Calculated properties

L21 AlRu₂Nb by GGA-PBE -> a 6.183 Å, volumetric mass density 9.050 g/cc, mean nearest-neighbour distance 2.677 Å, shortest interatomic contact 2.677 Å [expt.: a = 6.15 Å (295 K, powder X-ray diffraction)]
beta-tin-type InSb (space group I-4m2) by GGA-PBEsol -> mean atomic volume 26.7 Å³/atom [expt.: InSb (F-43m): volume 33.98 Å³/atom (diffraction)]
Ge₃SiO₈ (space group Pmmm, no. 47) by r2SCAN+rVV10 -> computed maximum gap around the Fermi energy 3.085 eV, computed energy separation between the highest filled and lowest empty states 3.085 eV
zinc-blende AlP (space group F-43m), (110) surface, 9.7 Å film by RPBE+D3 -> computed smallest direct gap 1.362 eV [expt.: bulk AlP (F-43m): smallest direct gap 3.6 eV (298 K, at zone centre)]